[PBEsol] rock salt YN (space group Fm3̄m), (110) surface plane, film thickness 10.4 Å: IP = 2.96 eV
[PBE] CuPt-ordered In₂AsSb (space group R3m), (112̄0) surface plane, film thickness 4.5 Å: calculated band gap = 1.42 eV; vs experiment: InAs0.50Sb0.50 (alloy, zinc blende, F-43m): band gap = 0.11 eV (film, 5 K, magneto-infrared transmission)